First-principles data

| formula | symmetry | system | experiment | functional | remark | result |
|---|---|---|---|---|---|---|
| SnSi₅N₈ | F4̄3m, No. 216 | - | - | rev-vdW-DF2 | - | E_form -0.85 eV atom⁻¹ |
| Ca₂Rh₂Zn | Immm, No. 71 | - | - | MACE-MPA-0 (machine-learned potential) | - | K_0 63 GPa |
| Nb₉AsO₂₅ | P4/n, No. 85 | +3% axial strain in the [110] direction | - | HSE06 hybrid DFT | - | theoretical smallest direct gap 3.843 eV; hole eff. mass (directional harmonic avg.) 3.238 mₑ; E(ε) − E(0) 7.809 meV/atom; σ (uniaxial, tension positive) 6.019 GPa |
| NaCdF₃ | R3c, No. 161 | in the unit cell of NaHgF₃ | - | DFT (PBEsol) | - | C33 59.97 GPa; C44 23.95 GPa; Hill-averaged Poisson ratio 0.299; speed of sound (longitudinal, polycrystalline) 4.162 km s⁻¹; transverse elastic wave velocity in the polycrystal 2.229 km s⁻¹; elastic Debye temperature θ_D 300.2 K |
| B1 zinc oxide | - | -1% axial strain in the [111] direction | unstrained ZnO (wurtzite, P63mc): hole mass 0.59 m_e (single value) | r2SCAN meta-GGA | doubtful | hole eff. mass (directional harmonic avg.) 0.779 mₑ |
| Fe₅RuPd₄ | Cmmm, No. 65 | - | - | DFT (PBEsol) | - | lattice constant a 3.757 Å; cell parameter along the b axis 18.77 Å; lattice parameter c 3.667 Å; mass density 10.35 g/cm^3; average nearest-neighbor distance 2.605 Å; shortest Fe–neighbor distance in the first coordination shell 2.572 Å |
| Sr₂IrNi | R3m, No. 160 | - | - | vdW-DF3-opt1 | - | density of electronic states g(E) within roughly 0.2 eV on either side of the Fermi level 1.316 states/eV per atom; average band velocity magnitude at E_F 2.140 10⁵ m/s |
| Heusler TiCo2Al | Fm-3m | - | - | SevenNet-0 (machine-learned potential) | - | cell volume per atom 12.4 Å3/atom |
| SrPbPI | Pmm2, No. 25 | - | - | r2SCAN+rVV10 | - | median optical transition energy E_med 4.066 eV |
| TiPdSi | P4/nmm, No. 129 | - | - | r2SCAN meta-GGA | - | mass density 6.710 g/cm^3; average nearest-neighbor distance 2.499 Å; lattice constant a 3.684 Å; lattice parameter c 6.650 Å; mean bond length between the Ti site and its 8 nearest neighbours 2.638 Å |
| CsSrH₃ | Pm3̄m, No. 221 | - | - | LAK | - | hole eff. mass (directional harmonic avg.) 0.945 mₑ |
| Cu₄Zn₂SiGeSe₄Te₄ | Amm2, No. 38 | - | - | r2SCAN meta-GGA | - | E_form -0.32 eV atom⁻¹ |
| MoSn₂O₆ | P4₂/mnm, No. 136 | - | - | PET-OMat-S (machine-learned potential) | - | C44 50.11 GPa; Hill-averaged Poisson ratio 0.331; speed of sound (longitudinal, polycrystalline) 6.623 km s⁻¹; transverse elastic wave velocity in the polycrystal 3.329 km s⁻¹; elastic Debye temperature θ_D 480.5 K |
| Cs₃AuGe₄ | Pmmn, No. 59 | - | volume 35.69 Å³/atom (diffraction) | DFT (PBEsol) | - | cell volume per atom 35.1 Å3/atom |
| PbTi2SnO6 | Amm2 | -0.5% uniaxial strain along [100] | - | HSE06 hybrid DFT | - | theoretical smallest direct gap 2.611 eV; E(ε) − E(0) 0.110 meV/atom; σ (uniaxial, tension positive) -0.609 GPa |
| W2C | P-31m | +1.6% uniaxial strain along [0001], other dimensions held | - | PET-OMat-S (machine-learned potential) | - | E(ε) − E(0) 4.735 meV/atom; σ (uniaxial, tension positive) 7.303 GPa |